Crystal & Space group & Case & Method & Remark & Result & measured \\
\hline
Nb6PtGa & I4/mmm & (100) surface, 7.1 Å film & HSE & - & workfunction 4.58 eV & - \\
ScIr$_6$Si$_4$ & P$\bar{6}$m2 & neutral Ir vacancy defect (VIr) (11-fold site), 33-site supercell, all Δμ = 0 relative to the elemental phases & MACE-MPA-0 (machine-learned potential) & - & ΔE$_f$ 1.76 eV & - \\
ordered MoSi$_{0.5}$Ge$_{1.5}$ & Cm & - & HSE12 & - & calculated VBM–CBM gap 0.00 eV & - \\
Ba$_2$BiTaO$_6$ & R$\bar{3}$ & Ta-site W (WTa), sublattice concentration 1/4 & DD-RSH-CAM & doubtful & calculated max. energy gap near E$_F$ 2.158 eV & Ba2BiTaO6 (R-3): band gap = 3.2 eV (film, 40 nm, optical absorption) \\
Cu$_2$CoSnSe$_4$ & I$\bar{4}$2m & Cu-site Zn (ZnCu), sublattice concentration 1/8 & GGA-PBEsol & doubtful & total spin moment m$_s$ of the cell 0.000 μB; largest local magnetic moment (spin contribution) 1.806 μB & - \\
DyBiV$_2$O$_8$ & I$\bar{4}$m2 & - & r²SCAN & - & total magnetic moment per atom 0.42 Bohr magnetons per atom & - \\
Co$_3$Si & P6$_3$/mmc & Si-site Ru (RuSi), sublattice concentration 1/6 & r²SCAN & - & lattice parameter a 4.907 Å; lattice parameter c 3.934 Å; mean dopant-site bond length (CN = 12) 2.455 Å; change in cell volume per atom 1.278 % & - \\
TaAl$_6$ & I4/mmm & (101) surface plane, thickness t = 8.4 Å & GGA-PBEsol & - & workfunction 4.01 eV & - \\
ordered AlP$_{0.75}$As$_{0.25}$ & P3m1 & As-site Si (SiAs), sublattice concentration 1/4 & r²SCAN & - & energy of substitution 2.38 eV & - \\
Mn$_3$Fe$_4$Co$_2$Ni & Pmmm & (110) surface plane, thickness t = 4.0 Å & GGA-PBEsol & doubtful & average DOS within approximately ±0.2 eV of the Fermi level 1.213 states/eV per atom; DOS spin polarization near E$_F$ -34.37 %; largest local magnetic moment (spin contribution) 3.565 μB & - \\
NbMo5 & C2/m & (010) surface, 6.7 Å film & HSE03 & - & calculated VBM–CBM gap 0.00 eV & - \\
Ag$_4$SiO$_4$ & P4$_2$/n & (001) surface plane, thickness t = 7.0 Å & vdW-DF3-opt2 & - & valence band maximum below the vacuum level 6.46 eV & - \\